{"formula": "SnBr2", "sg": "Pnma, no. 62", "xc": "G0W0 from r2SCAN (with r2SCAN's spin-orbit coupling added)", "calculated least direct gap by G0W0 with spin-orbit coupling [eV]": 4.10, "calculated excess of the least direct gap over the band gap by G0W0 with spin-orbit coupling [eV]": 0.09}
{"formula": "NiNaO2", "sg": "P21/c, no. 14", "xc": "r2SCAN+U", "volume [Å³/atom]": 10, "expt.": "NiNaO2 (C2/m): volume = 9.98 Å³/atom (diffraction)"}
{"formula": "NiO2", "sg": "Pnnm", "xc": "DFT-PBE", "volume [Å³/atom]": 9}
{"formula": "TiMgO2", "sg": "Cm, no. 8", "case": "spin polarization neglected", "xc": "r2SCANh", "volume [Å³/atom]": 9}
{"formula": "BeRuTi2", "sg": "Fm-3m, no. 225", "xc": "DFT-r2SCAN", "magnetic moment [μB/atom]": 0.0}
{"formula": "Pd4CsSb2", "sg": "Cmmm, no. 65", "xc": "r2SCAN+rVV10", "magnetic moment [μB/atom]": 0.0}
{"formula": "cubic Laves phase Pt2Pu", "xc": "DFT-PBE", "magnetic moment [μB/atom]": 1.7}
{"formula": "ZrMnSr2O6", "sg": "C2/m, no. 12", "xc": "DFT-r2SCAN", "density [g/cm³]": 5.61, "energy above competing phases [meV/atom]": -2, "cohesive energy [eV/atom]": 6.07}